r²SCAN gives Cs2CrF6 (I4/mmm) a mean atomic volume of 20 Å3/atom. As measured, Cs2CrF6 (Fm-3m) has a volume of 20.40 Å³/atom (diffraction).
r²SCAN gives orthorhombic calcium titanium oxide (Pnma) an enthalpy of formation of -3.4 eV per atom. When CaTiO3 (Pnma) is measured, the formation enthalpy is -1661 kJ/mol (perovskite, 298.15 K).
r²SCAN gives the (20-1) surface of Ti5Te8 (C2/m) a work function φ of 4.2 eV.
r²SCAN predicts that RhSn (P2_13) has an enthalpy of formation of -0.5 eV per atom.